First-principles data

formula & space group & experiment & theory & V/N [Å³ per atom] \\
\hline
CsGdHgSe$_3$ & Cmcm, #63 & volume = 30.58 Å³/atom (153 K, diffraction) & HSE06+D3 & 29.9 \\
LiAlO$_2$ & P4$_1$2$_1$2, #92 & volume = 10.52 Å³/atom (diffraction) & optB86b-vdW & 10.6 \\